Simulation summary

| formula | space group | experimental value | theory | bulk modulus in the Reuss approximation at 300 K computed with a machine-learned force field [GPa] |
|---|---|---|---|---|
| ScAlCO | R-3m | - | a learned potential, Reuss's bound at 300 K, on a structure that the potential relaxed and DFT didn't | 181.0 |
| D022 TaNi3 | I4/mmm | - | a learned potential, Reuss's bound at 300 K, on a structure that the potential relaxed and DFT didn't | 216.0 |
| AsTe | Fm-3m | - | a learned potential, Reuss's bound at 300 K, on a structure that the potential relaxed and DFT didn't | 65.8 |
| chalcopyrite-type ZnGeP2 | - | bulk modulus = 79 GPa (energy-dispersive x-ray diffraction in a diamond anvil cell) | a learned potential, Reuss's bound at 300 K, on a structure that the potential relaxed and DFT didn't | 84.2 |